First-principles data

| compound | space group | method | mean atomic volume [Å³ per atom] | experiment |
|---|---|---|---|---|
| LaAs | F-43m | LDA | 37.4 | LaAs (Fm-3m): volume = 28.72 Å³/atom (diffraction) |
| Al<sub>2</sub>IrNb | I-4m2 | r2SCAN | 15.3 | - |